First-principles data

Calculations on MgTiB4 (space group P6/mmm, hexagonal) (spin-orbit: if heavy) with phonons alone in r2SCAN, at 300 K yield a phonon contribution to the electrical resistivity at 300 K of 6.86 μΩ·cm and an electron mean free path λ at 300 K (r2SCAN, with any SOC correction) of 29.7 nm.

Calculations on Na2AuP (space group Cmcm, orthorhombic) (temperature: 600, bands: hse06, carriers: electrons, doping: 19) with phonons at Γ and the response to a field (r2SCAN) yield a relative permittivity εr (static, AMSET input) of 21.7 and a ħω_po of 23 meV.

Calculations on LiAl2O4H (space group R-3m) with r2SCAN yield a shear modulus μ of 77 GPa and a Young modulus of 201 GPa.

With r2SCAN, we obtain for ZnAu2O4 (space group C2/m, monoclinic) a bulk elastic modulus of 153 GPa.

Calculations on BaMnAsF (space group P4/nmm) with r2SCAN yield a magnetic moment per atom of 0.00 μB per atom.

With r2SCAN+rVV10, we obtain for Dy4Mg2ZrGeO12 (space group P-1, triclinic) (remark: 4f moments left out) a magnetic moment per atom of 0.00 μB per atom.

With r2SCAN with independent particles and HSE06's gap, at 589 nm, we obtain for Cs3MgTiBr9 (space group P6_322, hexagonal) a Δn at 589 nm (for hν < direct Eg) of 0.022 and a real part of the refractive index at 589 nm (provided the direct gap exceeds the photon energy) of 2.01.

Calculations on Zn2SnSiN4 (space group Pc) with HSE06 yield a calculated minimum direct band gap of 2.98 eV.

Calculations on LiMgZnNb3N6 (space group C2, monoclinic) with r2SCAN yield a minimum plasma frequency over polarization directions of 2.26 eV, a plasma frequency anisotropy ωp,mid/ωp,max along the principal axes of 0.97, a planar-surface αs of 60 %, a visible light transmission (VLT) at 10 nm film thickness of 50 %, a localized surface plasmon resonance quality factor −ε1/ε2 at 633 nm of 0.00 and a spectral reflectance at 633 nm of 28 %.

Calculations on Mg2PdSb (space group F-43m, cubic) with r2SCAN yield a volume per atom of 19.6 Å³/atom.

Calculations on CrNbO4 (space group P2/c, monoclinic) with r2SCAN+U yield a shear modulus μ of 86 GPa and a Young modulus of 228 GPa. In experiments on CrNbO4 (alloy, P42/mnm), the shear modulus is 100 GPa and the Young's modulus is 253 GPa.

Calculations on LiMgHfB6 (space group P-6m2, hexagonal) with r2SCAN yield a r2SCAN resistivity of a square wire of width 8 nm at 300 K of 17.5 μΩ·cm.

Calculations on beta-cristobalite-type GeO2 (space group I-42d) with HSE06 yield a calculated minimum direct band gap of 6.00 eV, a calculated fundamental gap including spin–orbit effects of 5.81 eV, a density of 3.50 g/cm^3 and an energy relative to competing phases of 10 meV per atom. In the lab, GeO2 (rutile, P42/mnm) shows a band gap of 4.68 eV and a band gap of 4.68 eV (10 K, optical absorption). In the lab, GeO2 (α) shows a density of 6.239 g/cm³.

Calculations on Pb4MgSe5 (space group I4/m, tetragonal) with r2SCAN+rVV10 yield an E_f of -0.79 eV atom⁻¹.

Calculations on bixbyite Al2O3 (temperature: 300, grain: 20) with Boltzmann equation in PET-MAD, on a structure that the potential relaxed and DFT didn't yield an off-diagonal share of the lattice thermal conductivity at 300 K in an MLIP-based BTE calculation of 9.43 %, a fraction of the scattering of heat-carrying phonons arising from four-phonon (4ph) processes at 300 K in a Boltzmann transport calculation with a machine learning interatomic potential (MLIP) of 2.4 %, a mean free path above which phonons carry half of the heat at 300 K (Boltzmann transport, machine-learned potential) of 51.4 nm, a κ_lat (a axis, 300 K, MLIP-BTE) of 18.09 W/(m K), a lattice thermal conductivity κb at 300 K from BTE calculations with an ML potential of 18.09 W/(m K) and a κph ∥ c (300 K, BTE, ML potential) of 18.09 W/(m K). Measurements on Al2O3 (corundum, R-3c) find a thermal conductivity of 0.3 W/(cm K) (in the basal plane, 298 K) and a thermal conductivity of 38.9 W/(m K) (along c, 298 K).

With r2SCAN, we obtain for BaC6Te (space group R3c, rhombohedral) a volume per atom of 20.0 Å³/atom.

With HSE06+D3, we obtain for InSeCl (space group Pnnm, orthorhombic) a volume per atom of 27.3 Å³/atom.

With HSE06, we obtain for CuHgZnAlS4 (space group I-4, tetragonal) a calculated band gap of 2.15 eV.

With r2SCAN+rVV10, we obtain for Fe2Se3S (space group Pm) an E_f of -0.38 eV atom⁻¹.

With r2SCAN, we obtain for ErZr3Ru4 (space group Im-3m) (remark: 4f moments left out) a magnetic moment per atom of 0.00 μB per atom.

With r2SCAN, we obtain for Hg3Zn3Se2S4 (space group P-4m2, tetragonal) an E_f of -0.56 eV atom⁻¹.

With r2SCAN, we obtain for BaAu2SnTe4 (space group I222, orthorhombic) an electronic contribution to the dielectric constant from r2SCAN of 8.83.

With r2SCAN, we obtain for BaMgZnSb2 (space group P3m1, trigonal) an electronic contribution to the dielectric constant from r2SCAN of 11.38.

Calculations on the (20-21) surface of BePo (space group P6_3mc, hexagonal) with r2SCAN (remark: may be polar) yield a surface energy σ of 0.44 J m⁻².